Calculated properties

We ran r²SCAN on the (010) face of monoclinic Ni$_3$O$_6$Tl (C2/m) (12.7 Å slab) and found that its valence band maximum below the vacuum level is 5.71 eV.
When a slab model of the (100) surface of BeCN$_2$ (about 9 Å thick, orientation given in the ordered crystal's axes, with silicon in place of the outermost carbon) is calculated with HSE, the valence band maximum below the vacuum level is 5.48 eV.
We ran r²SCAN on the (11$\bar{2}$0) face of hexagonal ClCoHO (P6$_3$mc) (6.6 Å slab) and found that its valence band maximum below the vacuum level is 6.32 eV.
We ran HSE on the (010) surface of Mg3S2Se (Immm) (10.6 Å film) and found that its valence band maximum below the vacuum level is 5.66 eV.
We ran r²SCAN on the (100) face of tetragonal Ba$_2$FInO$_3$ (P4/nmm) (8.3 Å slab) and found that its valence band maximum below the vacuum level is 4.35 eV.
We ran GGA-PBEsol on the (100) face of tetragonal BrOPu (P4/nmm) (4.0 Å slab) and found that its valence band maximum below the vacuum level is 4.23 eV.
When an ultrathin sheet of Hf$_3$S$_8$Te$_2$Zr$_2$ is calculated with r2SCAN+SOC, the valence band maximum below the vacuum level is 5.31 eV.
We ran HISS+SOC on a slab model of the (010) surface of AgNbRb$_2$S$_4$ (~14 Å thick, outermost S replaced by O) and found that its valence band maximum below the vacuum level is 5.41 eV.
We ran r2SCAN+rVV10 on an ultrathin sheet of PS$_4$Sc and found that its valence band maximum below the vacuum level is 6.79 eV.
We ran HLE16 on the (110) face of monoclinic Ge$_2$Lu$_2$O$_7$ (C2/m) (5.4 Å slab) and found that its valence band maximum below the vacuum level is 8.23 eV.
When the (11$\bar{2}$0) face of rhombohedral AgO$_2$Tl (R$\bar{3}$m) (5.1 Å slab) is calculated with DFT-LDA, the valence band maximum below the vacuum level is 5.68 eV.
When the (11$\bar{2}$0) face of ilmenite-type CaO$_3$Sn (11.0 Å slab) is calculated with SCAN+rVV10, the valence band maximum below the vacuum level is 6.56 eV. In the lab, CaO3Sn (Pnma) shows an ionisation energy of 8.207 eV (film, 17 nm, in situ UPS).
We ran r2SCAN+SOC on the (001) face of orthorhombic Ag$_2$GeS$_4$Sr (I222) (11.4 Å slab) and found that its valence band maximum below the vacuum level is 5.19 eV.
We ran SCAN+rVV10 on a (100) film of CsCdAs (about 9 Å thick (on the ordered crystal's own axes)) and found that its valence band maximum below the vacuum level is 2.95 eV.
We ran HSE on a slab model of the (10$\bar{1}$0) surface of As$_2$LaLi$_3$ (~11 Å thick, outermost Li replaced by Na) and found that its valence band maximum below the vacuum level is 3.21 eV.
When the (11$\bar{2}$0) face of trigonal BrEu$_2$H$_3$ (P$\bar{3}$m1) (7.9 Å slab) is calculated with GGA-PBEsol, the valence band maximum below the vacuum level is 2.06 eV.